With DFT (LDA), we obtain for a 2D sheet of rhombohedral CdSiSeTe₂ (R3m, rhombohedral) (1 layer) a D(E) averaged from about 0.2 eV below to about 0.2 eV above E_F of 0.341 states/eV per atom. In the lab, bulk ZnGeN2 (Pna21) shows a band gap of 3.2 eV. Calculations on an orthorhombic ZnGeN₂(100) slab (Pna2₁, orthorhombic) (5.4 Å film) with HSE06@PBE yield a theoretical direct band gap of 2.808 eV. Calculations on Ta2WMo2 (I4mm) with EAM (force field) yield a bulk modulus B_0 of 233 GPa. As measured, WSSe (P3m1) has an optical gap of 1.84 eV (film, 1 layer, photoluminescence band centre). With DFT-r2SCAN, we obtain for the neutral point defect S_W (next to 6 S) in hexagonal WSSe (P6̄m2, hexagonal) (24-atom cell) a theoretical largest gap near E_F of 0.326 eV and a theoretical ε(lowest unoccupied) − ε(highest occupied) of 0.255 eV. Calculations on a hexagonal close-packed Ag(112̄0) slab (4.3 Å film) with SCC-DFTB (tight binding) yield a D(E) averaged from about 0.2 eV below to about 0.2 eV above E_F of 0.385 states/eV per atom. Calculations on a tetragonal LaSbTe(100) slab (P4/nmm, tetragonal) (4.4 Å film) with DFT (LDA) (remark: doubtful: it includes the strain energy of another functional's geometry) yield a surface formation energy of 0.7 J/m². With DFT-r2SCAN, we obtain for Si2SnGe (Pmm2) a theoretical band gap of 0.3 eV. With DFT-r2SCAN, we obtain for orthorhombic VNbTi₂O₈ (Cmm2, orthorhombic) a D(E) averaged from about 0.4 eV below to about 0.4 eV above E_F of 0.315 states/eV per atom, a spin polarization near the Fermi level of 86.09 % and a largest local spin magnetic moment μ_spin of 1.585 μB. Calculations on the point defect S_B in hexagonal ReB₂ (1 in 16) with DFT-r2SCAN yield a substitution energy E_sub of 3.2 eV. Calculations on SnGeSb4Te8 (Cm) with PET-OMat-S+D3(BJ) (machine-learned potential) yield a Hill shear modulus of 18.02 GPa and an isotropic Young's modulus in the Voigt–Reuss–Hill (VRH) scheme of 47.06 GPa. With DFT-r2SCAN, we obtain for a 2D sheet of BiSbSeTe₂ an electron affinity (EA) of 4.3 eV. Calculations on the point defect Cu_Au (next to 6 Ga and 3 Zn) in trigonal GaZnAu (P31m, trigonal) (1 in 9) with r2SCAN+SOC (remark: doubtful: it includes the strain energy of another functional's geometry) yield a substitution energy E_sub of 0.3 eV. Calculations on a (100) slab of güggenite (Cu₂MgO₃) (4.1 Å film) with DFT-PBE yield a D(E) averaged from about 0.2 eV below to about 0.2 eV above E_F of 0.433 states/eV per atom and a spin polarization near the Fermi level of 15.54 %. Calculations on an orthorhombic NiRuSi₂(100) slab (Pmn2₁, orthorhombic) (9.0 Å film) with DFT-HSE06 yield a workfunction of 4.7 eV. With DFT-PBE, we obtain for a tetragonal TaHfC₂(110) slab (P4/mmm, tetragonal) (4.5 Å film) a workfunction of 3.0 eV. Calculations on a hexagonal BiMn(101̄0) slab (P6₃/mmc, hexagonal) (3.7 Å film) with DFT-PBE yield a D(E) averaged from about 0.2 eV below to about 0.2 eV above E_F of 0.492 states/eV per atom, a spin polarization near the Fermi level of -45.66 % and a largest local spin magnetic moment μ_spin of 3.618 μB. With DFT-PBE, we obtain for the neutral point defect v_Mg in wurtzite MgTe (under -0.75% of biaxial strain in the (0001) plane, 36-atom cell) a largest local spin magnetic moment μ_spin of 0.200 μB. Calculations on an orthorhombic NiMnP(010) slab (Pnma, orthorhombic) (5.2 Å film) with MACE-MPA-0 (machine-learned potential) yield a surface formation energy of 1.8 J/m². Calculations on a cubic BiNa₃(110) slab (Fm3̄m, cubic) (8.1 Å film) with DFT-r2SCAN (remark: doubtful: it includes the strain energy of another functional's geometry) yield a surface formation energy of 0.4 J/m². With optB86b-vdW, we obtain for Se substituting for Sb in Al4SbAs3 (P-43m) (1 in 4) a theoretical largest gap near E_F of 0.784 eV and a theoretical ε(lowest unoccupied) − ε(highest occupied) of 0.000 eV. With PBE+D3(BJ), we obtain for Hg substituting for Ga (site 2 of 3) in InGa3Te2Se2 (P3m1) (1 in 12) an a of 4.020 Å, a c lattice constant of 16.15 Å, an avg. dopant–NN distance (4 neighbors) of 2.667 Å and a ΔV_atom/V_atom of -0.193 %. With PBE+D3(BJ), we obtain for a 2D sheet of monoclinic BiSb₃Te₆ (Cm, monoclinic) (1 layer) an electron affinity (EA) of 4.2 eV. Calculations on a fluorite-type CuAl₂(110) slab (Fm3̄m, cubic) (12.2 Å film) with PBE+D4 yield a workfunction of 4.5 eV. With HSE06@PBE, we obtain for a rhombohedral AlBN₂(112̄0) slab (R3m, rhombohedral) (8.5 Å film) a theoretical band gap of 3.8 eV. With PET-OMAD-S (machine-learned potential), we obtain for rhombohedral Al₃Ga₂P₄As (R3m, rhombohedral) (remark: without LO-TO splitting) a highest Γ-point phonon frequency of 449 1/cm. With DFT-r2SCAN, we obtain for a hexagonal HfN(101̄0) slab (P6₃/mmc, hexagonal) (10.8 Å film) a D(E) averaged from about 0.2 eV below to about 0.2 eV above E_F of 0.358 states/eV per atom. With PBE+D3, we obtain for the (110) surface of MgZnO2 (P4/mmm) (8.6 Å film) (remark: doubtful: it includes the strain energy of another functional's geometry) a surface formation energy of 1.1 J/m². With PET-OMat-S (machine-learned potential), we obtain for the neutral point defect v_Na in cubic NaSbO₃ (Fd3̄m, cubic) (40-atom cell, from the pure elements) a formation energy of 3.7 eV. Calculations on the point defect Sn_Ga (site 2 of 2) in rhombohedral ordered Ga₀.₅Al₀.₅As (R3m, rhombohedral) (12.5% Sn) with DFT (LDA) yield a theoretical largest gap near E_F of 0.581 eV and a theoretical ε(lowest unoccupied) − ε(highest occupied) of 0.000 eV. Calculations on the neutral point defect v_C in hexagonal Al₂CO (P6̄m2, hexagonal) (32-atom cell) with DFT-HSE06 (remark: doubtful: the moment doesn't fit the electron count, so bands are partly filled on this k-mesh) yield a theoretical largest gap near E_F of 1.666 eV, a theoretical ε(lowest unoccupied) − ε(highest occupied) of 0.000 eV, a total magnetization of the cell of 1.5 μB and a largest local spin magnetic moment μ_spin of 0.092 μB. Calculations on an orthorhombic Mo₂W(001) slab (Fmmm, orthorhombic) (6.7 Å film) with DFT-PBEsol yield a workfunction of 4.7 eV. With DFT-PBE, we obtain for a pyrite-type ZnS₂(001) slab (9.0 Å film) an average nearest-neighbour interatomic distance of 2.209 Å, a vertical distance between the film's topmost and bottommost nuclei of 7.408 Å and a shortest interatomic distance d_min of 2.080 Å.